Computed values

According to r2SCAN, rock-salt LiCl (Fm-3m) (+2% uniaxial strain along [111], other dimensions held) (remark: doubtful; without LO-TO splitting) has a top optical phonon of 198 cm⁻¹. When LiCl (Fm-3m) is measured, the highest zone-centre phonon is 201 cm⁻¹ (film, far-infrared transmission). At the LDA level, orthorhombic Cs<sub>2</sub>S<sub>3</sub> (Cmc2<sub>1</sub>) (+2% equibiaxial strain in (010)) (remark: without LO-TO splitting) shows a top optical phonon of 447 cm⁻¹. According to PBEsol, delafossite CuInO2 (R-3m) (+0.5% biaxial strain in the (10-10) plane) (remark: without LO-TO splitting) has a top optical phonon of 647 cm⁻¹. Measurements on unstrained CuInO2 (3-layer polytype, R-3m) find a highest zone-centre phonon of 678 cm⁻¹ (powder, Raman). According to PET-OMat-S (machine-learned potential), orthorhombic K<sub>2</sub>PtSeS (Pmmm) (-2.4% equibiaxial strain in (001)) (remark: without LO-TO splitting) has a top optical phonon of 332 cm⁻¹. According to PBE, tetragonal AgCu<sub>2</sub>Sn (P4/mmm) (remark: without LO-TO splitting) has a top optical phonon of 165 cm⁻¹. According to bond-order (force field), zinc-blende GaAs (F-43m) (+3% [110] uniaxial strain, lateral dimensions fixed) (remark: without LO-TO splitting) has a top optical phonon of 295 cm⁻¹. Experiment gives unstrained GaAs (F-43m) a highest zone-centre phonon of 268.2 cm⁻¹ (far-infrared ellipsometry). According to MACE-MPA-0 (machine-learned potential), an isolated sheet of MoTe<sub>2</sub> (+0.5% in-plane biaxial strain) (remark: without LO-TO splitting) has a top optical phonon of 268 cm⁻¹. At the PET-OMat-S (machine-learned potential) level, tetragonal Ti<sub>2</sub>RuCu (P4mm) (remark: without LO-TO splitting) shows a top optical phonon of 294 cm⁻¹.